Computed values

According to PBEsol, Sc2InGaN4 [Cmmm, orthorhombic] has an atomic volume of 11 Å^3/atom.
According to r²SCAN, Au3Si [P63/mmc] has an atomic volume of 17 Å^3/atom.
According to PBEsol, Mg5ZnO6 [P-3m1, trigonal] ((0001) biaxial strain, ε = +2.25%) has an atomic volume of 10 Å^3/atom.
In the lab, MgS (Fm-3m) shows a volume of 17.61 Å³/atom (diffraction). At the PET-MAD-S 1.6+D3(BJ) (machine-learned potential) level, MgS [F-43m] shows an atomic volume of 22 Å^3/atom.
At the r²SCAN level, Mn2CoGe [F-43m, cubic] ((001) biaxial strain, ε = -3%) (remark: doubtful: two programs disagree under PBEsol) shows an atomic volume of 13 Å^3/atom.
According to PBEsol, MoMn2Al [Fm-3m, cubic] ((001) biaxial strain, ε = -3%) has an atomic volume of 12 Å^3/atom.
According to vdW-DF-cx, MgGeSe2 [P-3m1, trigonal] has an atomic volume of 22 Å^3/atom.
According to r²SCAN, CdAlSiN3 [P21] (+3% biaxial strain in the (100) plane) has an atomic volume of 12 Å^3/atom.
At the r²SCAN level, BaNiZnCl6 [P312] shows an atomic volume of 26 Å^3/atom.
According to r2SCAN0, CaMnSe2O8 [C2/m, monoclinic] has an atomic volume of 14 Å^3/atom.
Experiment gives unstrained AgAlSe2 (I-42d) a volume of 23.83 Å³/atom (diffraction). According to r2SCAN+SOC, AgAlSe2 (silver aluminum selenide) [P-4m2, tetragonal] ((001) biaxial strain, ε = -1.5%) has an atomic volume of 24 Å^3/atom.
At the r²SCAN level, Ag4Se3 [I4_1/amd, tetragonal] shows an atomic volume of 28 Å^3/atom.
According to r2SCAN+D3(BJ)-ATM, CsRbHCl [R3m] has an atomic volume of 34 Å^3/atom.
When NbPt3 (P21/m) is measured, the volume is 15.35 Å³/atom (diffraction). According to r2SCAN-L, NbPt3 [Pm-3m, cubic] has an atomic volume of 16 Å^3/atom.
According to MACE-MPA-0 (machine-learned potential), Y2CoNiB2N2 [P-4m2, tetragonal] has an atomic volume of 11 Å^3/atom.
According to SCAN+rVV10, Nb3CrC4 [Pm-3m] has an atomic volume of 11 Å^3/atom.
As measured, unstrained Fe3Ga (Pm-3m) has a volume of 12.45 Å³/atom (diffraction). According to r²SCAN, L12 Fe3Ga [Pm-3m, cubic] ((001) biaxial strain, ε = -1%) has an atomic volume of 12 Å^3/atom.
At the r²SCAN level, YScZn6 [P4/mmm, tetragonal] shows an atomic volume of 17 Å^3/atom.
At the r²SCAN level, AgNi2AlO4 [I-42m, tetragonal] ((110) biaxial strain, ε = -1.2%) shows an atomic volume of 12 Å^3/atom.
According to r²SCAN, MnPtNi4 [P2/m] has an atomic volume of 12 Å^3/atom.
According to r²SCAN, CsClF6 [R-3m, rhombohedral] (remark: doubtful: two programs disagree under PBEsol) has an atomic volume of 18 Å^3/atom.
At the PBEsol level, PtNiCuAl3 [P3m1, trigonal] (+1.2% strain applied along the [1-100] axis) shows an atomic volume of 13 Å^3/atom.
According to MACE-MPA-0 (machine-learned potential), BaAlSb2O8 [P-3m1] has an atomic volume of 17 Å^3/atom.
According to rev-vdW-DF2, Be2Mg3Se5 [R3m, rhombohedral] has an atomic volume of 23 Å^3/atom.
According to PBEsol, CdHg3S2Te2 [Amm2, orthorhombic] has an atomic volume of 30 Å^3/atom.
According to r2SCAN+SOC, BaCa [Fd-3m] has an atomic volume of 52 Å^3/atom.
At the PET-OMat-S (machine-learned potential) level, Cd6PbTe7 [R3m, rhombohedral] shows an atomic volume of 38 Å^3/atom.
According to MS0, Mg2SSe [R-3m] has an atomic volume of 19 Å^3/atom.
According to PBEsol, AlB2As3 [I-4m2, tetragonal] (P = 2.5 GPa) has an atomic volume of 16 Å^3/atom.
In the lab, AgSrAs (P63/mmc) shows a volume of 24.55 Å³/atom (diffraction). According to SOGGA, AgSrAs [P4/nmm, tetragonal] has an atomic volume of 23 Å^3/atom.
At the LDA level, MgZrO3 [R3c] shows an atomic volume of 11 Å^3/atom.
At the SG4 level, ScPdNi4 [F-43m] (-1.5% uniaxial strain along [110]) shows an atomic volume of 12 Å^3/atom.